PBEsol predicts that Hf3ZrO8 (P-42m, No. 111) (uniaxial [001] strain of +1%) has an a-axis lattice constant of 5.030 Å, a unit-cell parameter c of 5.207 Å, a mass density of 9.512 g/cm³, a mean distance to the closest neighbouring atom of 2.047 Å, a shortest Hf–neighbor distance in the first coordination shell of 2.037 Å and a longest Hf–neighbour distance in the first coordination sphere of 2.050 Å.

PBEsol gives BaAl2HfO6 (R32, No. 155) an a-axis lattice constant of 5.349 Å, a unit-cell parameter c of 13.10 Å, a mass density of 7.148 g/cm³ and a mean distance to the closest neighbouring atom of 1.996 Å.

PBE gives chalcopyrite CuInSe2 (-0.5% isotropic strain within the (110) plane) an a-axis lattice constant of 5.870 Å, a unit-cell parameter c of 11.76 Å, a mass density of 5.513 g/cm³, a mean distance to the closest neighbouring atom of 2.493 Å, a shortest In–neighbor distance in the first coordination shell of 2.651 Å and a longest In–neighbour distance in the first coordination sphere of 2.655 Å. In experiments on unstrained CuInSe2 (chalcopyrite, I-42d), a = 5.782 Å and the density is 5.77 g/cm³.

r²SCAN gives Hf4ZrCN4 (Imm2, No. 44) (-0.8% isotropic strain within the (001) plane) an a-axis lattice constant of 3.196 Å, a unit cell dimension b of 4.513 Å, a unit-cell parameter c of 16.18 Å, a mass density of 12.43 g/cm³, a mean distance to the closest neighbouring atom of 2.245 Å and a shortest C–neighbor distance in the first coordination shell of 2.233 Å.

r²SCAN predicts that Na2CdSiO4 (C2221, No. 20) has an a-axis lattice constant of 7.815 Å, a unit cell dimension b of 8.187 Å, a unit-cell parameter c of 7.063 Å, a mass density of 3.682 g/cm³ and a mean distance to the closest neighbouring atom of 1.864 Å.

PBEsol gives YSc2InN4 (I-4m2, No. 119) (uniaxial [110] strain of -2%) an a-axis lattice constant of 4.591 Å, a unit-cell parameter c of 9.291 Å, a mass density of 5.933 g/cm³, a mean distance to the closest neighbouring atom of 2.242 Å, a shortest Y–neighbor distance in the first coordination shell of 2.298 Å and a longest Y–neighbour distance in the first coordination sphere of 2.401 Å.

r²SCAN+D3(BJ) gives GaB7N8 (Imm2, No. 44) (P = 1.5 GPa) an a-axis lattice constant of 2.574 Å, a unit cell dimension b of 25.66 Å, a unit-cell parameter c of 4.540 Å, a mass density of 2.852 g/cm³, a mean distance to the closest neighbouring atom of 1.474 Å and a shortest Ga–neighbor distance in the first coordination shell of 1.642 Å.

PBEsol gives K3LiZn2S4 (Imm2, No. 44) (P = 5 GPa) an a-axis lattice constant of 3.857 Å, a unit cell dimension b of 8.640 Å, a unit-cell parameter c of 12.13 Å, a mass density of 3.150 g/cm³, a mean distance to the closest neighbouring atom of 2.483 Å and a mean first-shell distance ⟨R⟩ for the K site of 3.212 Å.

PBE gives VNb2GeSi5 (I4mm) (at 6 GPa) an a-axis lattice constant of 3.219 Å, a unit-cell parameter c of 24.33 Å, a mass density of 5.927 g/cm³, a mean distance to the closest neighbouring atom of 2.612 Å, a shortest Si–neighbor distance in the first coordination shell of 2.559 Å and a longest Si–neighbour distance in the first coordination sphere of 2.812 Å.

PBEsol gives CdZnO2 (Cm, No. 8) an a-axis lattice constant of 5.854 Å, a unit cell dimension b of 3.379 Å, a unit-cell parameter c of 5.637 Å, a mass density of 6.249 g/cm³ and a mean distance to the closest neighbouring atom of 2.018 Å.

PBEsol predicts that Fe5B2P (I4/mcm) (+4.5% biaxial strain in the (001) plane) has an a-axis lattice constant of 5.633 Å, a unit-cell parameter c of 9.705 Å, a mass density of 7.157 g/cm³, a mean distance to the closest neighbouring atom of 2.115 Å, a shortest Fe–neighbor distance in the first coordination shell of 2.127 Å and a longest Fe–neighbour distance in the first coordination sphere of 2.675 Å. In experiments on unstrained Fe5B2P (tetragonal Cr5B3-type, I4/mcm), a = 5.482, c = 10.332 Å (diffraction).

r²SCAN gives brannerite-type ZnV2O6 (C2/m, No. 12) (-0.8% isotropic strain within the (001) plane) an a-axis lattice constant of 9.178 Å, a unit cell dimension b of 3.469 Å, a unit-cell parameter c of 6.630 Å, a mass density of 4.451 g/cm³, a mean distance to the closest neighbouring atom of 1.744 Å and a shortest Zn–neighbor distance in the first coordination shell of 1.972 Å. In experiments on ZnV2O6 (C2/m), a = 9.245, b = 3.528, c = 6.573 Å (powder XRD, on the paper's own axes). In experiments on unstrained ZnV2O6 (C2), the density is 4.38 g/cm³ (single crystal, X-ray density).

PBEsol gives VMoC2 (R-3m, No. 166) an a-axis lattice constant of 2.988 Å, a unit-cell parameter c of 14.70 Å, a mass density of 7.494 g/cm³ and a mean distance to the closest neighbouring atom of 2.098 Å.

PBEsol gives Si2GeO6 (C222, No. 21) (-1.5% isotropic strain within the (100) plane) an a-axis lattice constant of 5.250 Å, a unit cell dimension b of 8.947 Å, a unit-cell parameter c of 5.610 Å, a mass density of 2.833 g/cm³, a mean distance to the closest neighbouring atom of 1.636 Å and an out-of-plane strain normal to (100) of 1.504 %.

PBEsol predicts that zircon-type ScPO4 (I41/amd, No. 141) (-1% isotropic strain within the (001) plane) has an a-axis lattice constant of 6.519 Å, a unit-cell parameter c of 5.824 Å, a mass density of 3.755 g/cm³, a mean distance to the closest neighbouring atom of 1.640 Å, a shortest P–neighbor distance in the first coordination shell of 1.543 Å and a longest P–neighbour distance in the first coordination sphere of 1.543 Å. Experimentally, unstrained ScPO4 (I41/amd) has a = 6.574, c = 5.791 Å (diffraction). Experimentally, unstrained ScPO4 (tetragonal, I41/amd) has a density of 3.7 g/cm³.

PBEsol predicts that tetragonal ZrO2 (uniaxial [110] strain of -1%) has an a-axis lattice constant of 3.574 Å, a unit-cell parameter c of 5.185 Å, a mass density of 6.180 g/cm³, a mean distance to the closest neighbouring atom of 2.073 Å, a shortest O–neighbor distance in the first coordination shell of 2.073 Å and a longest O–neighbour distance in the first coordination sphere of 2.073 Å. In the lab, unstrained ZrO2 (tetragonal, P42/nmc) shows a = 5.11 Å (face-centred fluorite-type cell) and a density of 6.1 g/cm³ (high-temperature form).

rev-vdW-DF2 predicts that Fe3CoTe4 (P-4m2) (-1.5% biaxial strain in the (001) plane) has an a-axis lattice constant of 3.626 Å, a unit-cell parameter c of 12.72 Å, a mass density of 7.315 g/cm³, a mean distance to the closest neighbouring atom of 2.526 Å, a shortest Te–neighbor distance in the first coordination shell of 2.483 Å and a longest Te–neighbour distance in the first coordination sphere of 2.575 Å.

PBEsol predicts that R8 Si (R-3, No. 148) (-0.5% isotropic strain within the (0001) plane) has an a-axis lattice constant of 9.322 Å, a unit-cell parameter c of 5.623 Å, a mass density of 2.645 g/cm³, a mean distance to the closest neighbouring atom of 2.351 Å, a shortest Si–neighbor distance in the first coordination shell of 2.351 Å and a longest Si–neighbour distance in the first coordination sphere of 2.417 Å. Measurements on unstrained Si (Fd-3m) find a density of 2.33 g/cm³ (bulk).

PBEsol gives Bi2RuAlO6 (Fm-3m) (at 2 GPa) an a-axis lattice constant of 7.666 Å, a mass density of 9.467 g/cm³, a mean distance to the closest neighbouring atom of 2.049 Å, a shortest O–neighbor distance in the first coordination shell of 1.873 Å, a longest O–neighbour distance in the first coordination sphere of 1.959 Å and a (V − V_0)/V_0 of -0.954 %.

PBE gives alpha-Si3N4 (P31c, No. 159) an a-axis lattice constant of 7.812 Å, a unit-cell parameter c of 5.662 Å, a mass density of 3.114 g/cm³ and a mean distance to the closest neighbouring atom of 1.740 Å. In experiments on it, a = 7.748, c = 5.618 Å (hexagonal, 298 K, hexagonal form with the longer c axis) and the density is 3.19 g/cm³ (α).

PBE predicts that Zn2SSe (P-4m2, No. 115) has an a-axis lattice constant of 3.949 Å, a unit-cell parameter c of 5.587 Å, a mass density of 4.607 g/cm³ and a mean distance to the closest neighbouring atom of 2.398 Å.

PBEsol predicts that Ba3ZrHf2O9 (P4/mmm, No. 123) has an a-axis lattice constant of 4.158 Å, a unit-cell parameter c of 12.48 Å, a mass density of 7.731 g/cm³, a mean distance to the closest neighbouring atom of 2.247 Å, a shortest O–neighbor distance in the first coordination shell of 2.068 Å and a longest O–neighbour distance in the first coordination sphere of 2.099 Å.

PBEsol gives MgZn2O3 (Imm2, No. 44) an a-axis lattice constant of 3.239 Å, a unit cell dimension b of 9.675 Å, a unit-cell parameter c of 4.536 Å, a mass density of 4.744 g/cm³ and a mean distance to the closest neighbouring atom of 1.969 Å.

rev-vdW-DF2 predicts that α-GeS (uniaxial [010] strain of -2%) has an a-axis lattice constant of 10.57 Å, a unit cell dimension b of 3.613 Å, a unit-cell parameter c of 4.357 Å, a mass density of 4.178 g/cm³, a mean distance to the closest neighbouring atom of 2.448 Å and a shortest Ge–neighbor distance in the first coordination shell of 2.448 Å. As measured, GeS (orthorhombic layered, Pnma) has a = 10.494, b = 3.642, c = 4.305 Å (single crystal, 300 K, single-crystal XRD, on the paper's own axes). As measured, unstrained GeS (orthorhombic, B16 type, Pnma) has a density of 4.2 g/cm³.

PBEsol predicts that TaNbCr4 (F-43m, No. 216) has an a-axis lattice constant of 6.859 Å, a mass density of 9.917 g/cm³, a mean distance to the closest neighbouring atom of 2.565 Å, a shortest Nb–neighbor distance in the first coordination shell of 2.844 Å and a longest Nb–neighbour distance in the first coordination sphere of 2.970 Å.

PBEsol predicts that RhCo (P-6m2, No. 187) has an a-axis lattice constant of 2.620 Å, a unit-cell parameter c of 4.138 Å, a mass density of 10.93 g/cm³, a mean distance to the closest neighbouring atom of 2.563 Å, a shortest Rh–neighbor distance in the first coordination shell of 2.563 Å and a longest Rh–neighbour distance in the first coordination sphere of 2.620 Å.

r²SCAN gives B1 RbCl an a-axis lattice constant of 6.611 Å, a mass density of 2.780 g/cm³, a mean distance to the closest neighbouring atom of 3.305 Å, a shortest Cl–neighbor distance in the first coordination shell of 3.305 Å and a longest Cl–neighbour distance in the first coordination sphere of 3.305 Å. Measurements on RbCl (Fm-3m) find a = 6.581 Å (NaCl structure, 300 K) and a density of 2.8 g/cm³ (halite type).

PBEsol gives TaRu (P4/mmm, No. 123) (-1% isotropic strain within the (110) plane) an a-axis lattice constant of 3.025 Å, a unit-cell parameter c of 3.356 Å, a mass density of 15.26 g/cm³, a mean distance to the closest neighbouring atom of 2.699 Å, a shortest Ru–neighbor distance in the first coordination shell of 2.699 Å and a longest Ru–neighbour distance in the first coordination sphere of 3.356 Å. Measurements on unstrained TaRu (L1_0, P4/mmm) find a density of 14.83 g/cm³. Measurements on unstrained TaRu (P4/mmm) find a = 3.02, c = 3.37 Å (diffraction).

r²SCAN gives ThHg2 (P63/mmc, No. 194) an a-axis lattice constant of 4.857 Å, a unit-cell parameter c of 7.599 Å, a mass density of 13.55 g/cm³, a mean distance to the closest neighbouring atom of 2.993 Å, a shortest Hg–neighbor distance in the first coordination shell of 2.883 Å and a longest Hg–neighbour distance in the first coordination sphere of 3.586 Å. Experimentally, ThHg2 (P63/mmc) has a = 4.822, c = 7.438 Å (CaIn2 type).

PBE predicts that Co2Ni2ZnSn11 (P2/m, No. 10) has an a-axis lattice constant of 6.605 Å, a unit cell dimension b of 7.809 Å, a unit-cell parameter c of 6.918 Å and a lattice angle β of the conventional cell of 91.80 °.

PBEsol predicts that rock-salt TiC has an a-axis lattice constant of 4.298 Å, a mass density of 5.010 g/cm³ and a mean distance to the closest neighbouring atom of 2.149 Å. In the lab, it shows a = 4.3 Å (rock-salt) and a density of 4.93 g/cm³ (face-centred cubic, 298 K).

r²SCAN+D3(BJ) gives BiSbSeTe2 (C2/m, No. 12) (-0.8% isotropic strain within the (100) plane) an a-axis lattice constant of 20.73 Å, a unit cell dimension b of 4.214 Å, a unit-cell parameter c of 7.311 Å, a mass density of 6.963 g/cm³, a mean distance to the closest neighbouring atom of 2.990 Å and a shortest Sb–neighbor distance in the first coordination shell of 2.949 Å.